First-principles data

hybrid DFT (HSE06) gives zirconium osmium silicide (Zr2OsSi2) (space group C2/m) a density of states within about 0.2 eV of the Fermi level of 0.243 states/eV per atom, a shear modulus (Hill average) of 112.9 GPa, a Young's modulus (Hill average) of 280.9 GPa, a Poisson's ratio (Hill average) of 0.244, a longitudinal speed of sound in a polycrystal of 6.291 km/s and a transverse speed of sound in a polycrystal of 3.659 km/s.

hybrid DFT (HSE06) gives SrCF (space group C2/m) a lattice constant a of 7.225 Å, a lattice constant b of 4.111 Å, a lattice constant c of 7.248 Å, a density of 3.676 g/cm³, a mean distance to the nearest neighbour of 2.087 Å and a β of the conventional cell of 95.40 °.

Experiment gives IrO2 (P42/mnm) at ambient pressure a volume of 10.68 Å³/atom (diffraction). PET-OMat-S (machine-learned potential) gives IrO2 (space group Pa-3) (at 5 GPa) a volume of 10 Å³ per atom.

DFT (LDA) predicts that BeZnSn2As4 (space group I-42m) has an onset of strong absorption (10 per μm) of 1.395 eV, a reflectance at 589 nm of 40.69 %, a refractive index at 589 nm of 3.917, an extinction coefficient at 589 nm of 1.497, a refractive index at 193 nm of 1.039 and an extinction coefficient at 193 nm of 2.331.

PET-OMAD-S (machine-learned potential) gives ordered Cu2Zn0.5Hg0.5SnSe3Te (space group Cm) (+1.5% uniaxial strain along [010]) a volume of 25 Å³ per atom.

DFT-PBEsol gives intermetallic Sc3Pd2Ag (space group P4/mmm) a bulk modulus of 111 GPa.

r2SCAN+rVV10 predicts that intermetallic Ti5MnRh4 (space group P4/mmm) has a volume of 14 Å³ per atom.

DFT-PBEsol gives intermetallic TaPd8 (space group I4/mmm) an energy of formation of -0.3 eV per atom.

DFT (r2SCAN) gives Ge4Si5C3 (space group Pm) (at 12 GPa) a volume of 15 Å³ per atom.

DFT-PBEsol gives ruthenium (space group Pm-3n) a density of states within about 0.2 eV of the Fermi level of 1.333 states/eV per atom.

hybrid DFT (HSE06) predicts that Ru2VO6 (space group P-421m) (remark: doubtful: it includes the strain energy of another functional's geometry) has an energy relative to the P42/mnm order of -31.47 meV/atom.

DFT (r2SCAN) predicts that strontium hafnium nickel oxide (Sr2HfNiO6) (space group P4/mmm) has an energy of formation of -2.7 eV per atom.

LDA+U predicts that potassium bismuth tin oxide (KBiSn2O6) (space group R3) has a hole mass (harmonic mean over directions) of 1.850 m_e.

DFT (r2SCAN) predicts that ordered Hf0.5Zr0.5PtPd2 (space group P4/mmm) (+1.6% biaxial strain in the (110) plane, other dimensions held) (remark: doubtful: the average over energy may be far from the value at the Fermi level itself, and can even change the other way) has a density of states within about 0.2 eV of the Fermi level of 0.292 states/eV per atom.

DFT (r2SCAN) gives InAl5P2As4 (space group Cm) a calculated band gap of 1.6 eV.

PET-MAD-S 1.6+D3(BJ) (machine-learned potential) gives Be2Zn3Te5 (space group R3m) an energy of formation of -0.5 eV per atom.

DFT (LDA) gives ordered Ta0.25Nb0.75As0.5P0.5 (space group C2) (+4.5% biaxial strain in the (001) plane, other dimensions held) a density of states within about 0.2 eV of the Fermi level of 0.208 states/eV per atom.

DFT (LDA) predicts that CdSb2 (space group I4122) has a bulk modulus of 40 GPa.

DFT-PBEsol predicts that AgCuAlInS4 (space group I-4) has an elastic constant C33 of 94.27 GPa, an elastic constant C44 of 31.87 GPa, a Poisson's ratio (Hill average) of 0.360, a longitudinal speed of sound in a polycrystal of 4.949 km/s, a transverse speed of sound in a polycrystal of 2.315 km/s and an elastic Debye temperature of 282.4 K.

DFT (r2SCAN) predicts that silver cerium nitride (Ag2CeN2) (space group P-3m1) (-1.2% biaxial strain in the (0001) plane) has a lattice constant a of 3.587 Å, a lattice constant c of 6.743 Å, a density of 8.485 g/cm³, a mean distance to the nearest neighbour of 2.399 Å, a shortest distance from N to its first shell of neighbours of 2.383 Å and a longest distance from N to its first shell of neighbours of 2.423 Å.

SevenNet-l3i5 (machine-learned potential) gives NbTaSi3C5 (space group P3m1) a shear modulus (Hill average) of 70.99 GPa, a Young's modulus (Hill average) of 189.7 GPa, an elastic constant C11 of 313.0 GPa, an elastic constant C12 of 127.7 GPa, an elastic constant C13 of 128.7 GPa and an elastic constant C33 of 339.8 GPa.

DFT (r2SCAN) predicts that intermetallic MgSnBi2 (space group Pmmn) has an energy of formation of 0.0 eV per atom.

WC gives intermetallic MnRu2Al3 (space group P4/mmm) a volume of 13 Å³ per atom.

PBEsol+DMFT predicts that Ta5Mo2 (space group R-3m) has a largest lasting moment of a d shell in the paramagnet of 0.030 μB, a largest instantaneous moment of a d shell of 1.720 μB and a mass enhancement of the quasiparticles of 1.024.

DFT-PBEsol predicts that Mg2YAsO6 (space group R3) has a volume of 11 Å³ per atom.

DFT (r2SCAN) gives iridium indium boride (Ir2InB) (space group Cmcm) a lattice constant a of 2.924 Å, a lattice constant b of 13.11 Å, a lattice constant c of 5.772 Å, a density of 15.31 g/cm³, a mean distance to the nearest neighbour of 2.363 Å and a shortest distance from In to its first shell of neighbours of 2.870 Å.

rev-vdW-DF2 gives tin chromium telluride (Sn2CrTe6) (space group C2/m) a density of states within about 0.2 eV of the Fermi level of 0.660 states/eV per atom, a spin polarisation near the Fermi level of -3.89 % and a largest spin moment on one atom of 2.726 μB.

DFT (r2SCAN) gives intermetallic Fe6PtPd (space group Cm) (remark: doubtful: it relaxed to a cell whose proportions differ from the given one's by over 8%) a volume of 13 Å³ per atom.

DFT (r2SCAN) gives beta-magnesium molybdate (+3% uniaxial strain along [100]) an energy relative to the unstrained cell of 3.931 meV/atom and a uniaxial stress, positive in tension of 3.321 GPa.

PBEsol+D3(BJ) predicts that BaAu (space group Pnma) has a density of states within about 0.2 eV of the Fermi level of 0.637 states/eV per atom.

DFT (r2SCAN) gives CsRbNbCl4Br2 (space group I-4m2) (-3% uniaxial strain along [001]) a volume of 31 Å³ per atom.

DFT (LDA) predicts that intermetallic Pd3Al (space group Fm-3m) has a calculated band gap of 0.0 eV.